Calculated properties

With r2SCAN, we obtain for tetragonal CaPtIn₆ (space group P4/mmm) a volume of 25.4 Å³ per atom.
With PBEsol, we obtain for Hg2SnSiAs4 (space group Fmm2) a volume of 26.1 Å³ per atom.
Calculations on monoclinic CsLiCuAgBr₄ (space group C2) with HSE06 (remark: doubtful: two programs disagree under PBEsol) yield a volume of 34.4 Å³ per atom.
Calculations on monoclinic In₃Bi₃TeSe₅ (space group Cm) with r2SCAN yield a volume of 31.2 Å³ per atom.
With MACE-MPA-0 (machine-learned potential), we obtain for monoclinic In₄Al₂AsSb₅ (space group C2) a volume of 32.6 Å³ per atom.
With r2SCAN, we obtain for monoclinic Pb₃SnS₄ (space group C2/m) a volume of 26.1 Å³ per atom.
With HSE06+D3, we obtain for orthorhombic aluminum oxychloride (AlOCl) (space group Pca2₁) a volume of 19.1 Å³ per atom. Measurements on AlOCl (Pmmn) find a volume of 16.71 Å³/atom (diffraction).
With r2SCAN, we obtain for monoclinic Ta₅Sb (space group P2/m) a volume of 18.4 Å³ per atom.
Calculations on trigonal MgZn₂Se₃ (space group P3m1) with r2SCAN yield a volume of 23.8 Å³ per atom.
Calculations on W2TiHf2N5 (space group Imm2) with SevenNet-0 (machine-learned potential) yield a volume of 10.7 Å³ per atom.
With PBEsol, we obtain for monoclinic ordered Cd₀.₈Mg₀.₂S₀.₂Te₀.₄Se₀.₄ (space group C2/m) a volume of 23.3 Å³ per atom.
With PBEsol, we obtain for InAu (space group Pm-3m) a volume of 20.1 Å³ per atom.
With HSE06, we obtain for monoclinic ZnBi₂O₄ (space group C2/m) a volume of 15.2 Å³ per atom.
With PET-OMAD-S (machine-learned potential), we obtain for monoclinic CsAsH (space group C2/m) a volume of 28.1 Å³ per atom.
Calculations on monoclinic ordered Zr₀.₅Ti₀.₅Te₀.₂₅SeS₀.₇₅ (space group Pm) with r²SCAN+D3(BJ) yield a volume of 23.5 Å³ per atom.
Calculations on Cs2Na2SeTe (space group P4mm) with PBEsol yield a volume of 35.8 Å³ per atom.
With MACE-MPA-0 (machine-learned potential), we obtain for hexagonal Ca₉Te₂SeC₉ (space group P6̄2m) a volume of 19.9 Å³ per atom.
Calculations on Pb2SeTe (space group C2/m) with PBEsol yield a volume of 30.9 Å³ per atom.
Calculations on Sn2SiSe3S (space group Cm) with HSE06 yield a volume of 31.2 Å³ per atom.
Calculations on monoclinic BaSrPtO₃ (space group C2/m) with r2SCAN yield a volume of 16.4 Å³ per atom.
With PET-OMAD-S (machine-learned potential), we obtain for tetragonal Ba₂TeH₂ (space group I4/mmm) a volume of 25.7 Å³ per atom.
Calculations on tetragonal CaCo₂B₂N (space group I4/mmm) with PBEsol yield a volume of 10.1 Å³ per atom.
With PBEsol, we obtain for monoclinic CuIn₃ (space group P2₁/m) a volume of 21.1 Å³ per atom.
With HSE06, we obtain for triclinic Pb₂SnMgTeS₃ (space group P1̄) a volume of 26.2 Å³ per atom.